Crystal & Space group & Case & Method & Remark & Computed E_gap [eV] & measured \\
\hline
Ca6S5Se & C2/m & -1% uniaxial strain along [100] & DFT-HSE06 & - & 3.3 & - \\
Ga2SiS & I-42d & -1% uniaxial strain along [100] & r2SCAN-L & - & 1.6 & - \\
famatinite Cu3SbS4 & - & - & DFT-HSE06 & doubtful & 0.4 & band gap 0.74 eV (famatinite, 298 K) \\
K2NaRbAg2Bi2 & Pm, monoclinic & - & revPBE0 & - & 1.7 & - \\
Sr2CdSi & Amm2 & on the lattice of Sr2InSi & WC & - & 0.0 & - \\
Al2S2Se & Immm, orthorhombic & - & revM06 & - & 3.3 & - \\
Ge5SSe3Te & R3m & +0.5% biaxial strain in the (0001) plane & r2SCAN+SOC & - & 0.3 & - \\
BaMgPd2Zn2 & P-3m1, trigonal & +1% (11-20) biaxial strain, out-of-plane dimension fixed & DFT-r2SCAN & - & 0.0 & - \\
SrNa2SiS3Se & Cm & - & DFT-HSE06 & - & 3.8 & - \\
Al4Se3S2 & C2/m, monoclinic & - & HSE12s & - & 0.0 & - \\
lutetium pyrosilicate (Lu2Si2O7) & C2/m, monoclinic & under an applied pressure of 8 GPa & DFT-HSE06 & - & 6.7 & Lu2Si2O7 (C2/m) at ambient pressure: optical gap 7.15 eV (10 K, exciton peak in synchrotron VUV luminescence excitation) \\
rock-salt BaTe & Fm-3m & - & DFT-PBEsol & - & 1.5 & - \\
RbLiZnO2 & I-4m2 & - & DFT-HSE06 & - & 3.9 & - \\
Y2O2Te & I4/mmm & at 5 GPa & DFT-HSE06 & - & 1.7 & - \\
α-silver gallium oxide & - & - & LAK & - & 1.3 & band gap 2.4 eV (α) \\
CuZr2N & R-3m, rhombohedral & - & HISS & - & 0.0 & - \\
red zinc diphosphide & - & shear strain of +4.5% between the [001] and [100] directions & DD-r2SCANH & - & 2.2 & unstrained ZnP2 (P41212): band gap 2.18 eV (single crystal, 293 K) \\
ScAl5N6 & P3m1 & +1.5% biaxial strain in the (0001) plane & M11-L & - & 3.4 & - \\
Cd2MgZn3Se6 & P1, triclinic & - & DFT-HSE06 & - & 2.2 & - \\
AuAgCl6 & P312, trigonal & shear strain of +3.38% between the [0001] and [1-100] directions & PBE0 & - & 1.5 & - \\
CdHgSeTe & Pm & +0.8% uniaxial strain along [001] & sX-LDA & - & 0.3 & - \\
Ba2AuAs & R3m, rhombohedral & - & DFT-HSE06 & - & 1.1 & - \\
HfSnPtSe6 & P312 & - & r2SCAN+rVV10 & - & 1.0 & - \\
Pb3Cl3IBr2 & R3 & - & r2SCAN+rVV10 & - & 2.9 & - \\
Pd3TeSe5 & R3, rhombohedral & - & MGGAC & - & 0.0 & - \\
Al5Sb3Se3 & Pmm2, orthorhombic & - & DFT-r2SCAN & - & 1.2 & - \\
Zr3PtCu2Al3 & P-62m, hexagonal & - & MS2 & - & 0.0 & - \\
AsTe2 & C2/m, monoclinic & - & TASK & - & 0.0 & - \\
GaAlN2 & Pmc21 & -2% biaxial strain in the (001) plane & TASK & - & 4.5 & - \\
tetragonal rutile tin dioxide & - & biaxially strained by +1.5% in the (100) plane & ωB97X & - & 7.6 & unstrained SnO2 (P42/mnm): band gap 3.6 eV (bulk) \\
BaSrAg2Sb2 & P-3m1, trigonal & - & DFT-HSE06 & - & 0.5 & - \\
Hf2SnS6 & P-3m1, trigonal & under an applied pressure of 1 GPa & HSE06+D3 & - & 1.8 & - \\